Simulation summary

Formula  Symmetry  System  Method  Remark  Highest optical phonon frequency at Γ [1/cm]  measured
orthorhombic AlAu3Zn2  Cmmm  pressure: 5 GPa  DFT (r2SCAN)  without LO-TO splitting  270  -
NbMo  Pm-3m  -  DFT-PBEsol  without LO-TO splitting  259  -
BaLaGa2O6  Fm-3m  -  SevenNet-l3i5 (machine-learned potential)  without LO-TO splitting  680  -
tetragonal CuTi4Zr  P4/mmm  -  DFT-PBEsol  without LO-TO splitting  264  -
Mg2Cd3S3Te2  R3m  +0.8% uniaxial strain along [11-20]  hybrid DFT (HSE06)  without LO-TO splitting  368  -
SrTe  P63/mmc  -  DFT-PBEsol  without LO-TO splitting  164  -
hexagonal aluminum diboride (AlB2)  P6/mmm  +0.5% [0001] uniaxial strain  DFT-PBEsol  without LO-TO splitting  987  unstrained AlB2 (hexagonal AlB2-type, P6/mmm): highest zone-centre phonon 980 cm⁻¹ (Raman scattering)
rhombohedral Mg2S3TeZn2  R3m  (0001)-plane biaxial strain: -0.75%  SevenNet-l3i5 (machine-learned potential)  without LO-TO splitting  354  -
rhombohedral Al3GaSc2  R-3m  -  hybrid DFT (HSE06)  without LO-TO splitting  452  -
monoclinic AgO5PZr  C2/c  -  DFT (r2SCAN)  without LO-TO splitting  1071  -
hexagonal barium disilicide (BaSi2)  P6/mmm  +0.5% [11-20] uniaxial strain  DFT (LDA)  without LO-TO splitting  439  BaSi2 (orthorhombic, Pnma): highest zone-centre phonon 486 cm⁻¹ (film, Raman microscopy)
Sn2PtSe6  P-31m  +1.5% biaxial strain in the (0001) plane  rVV10  without LO-TO splitting  206  -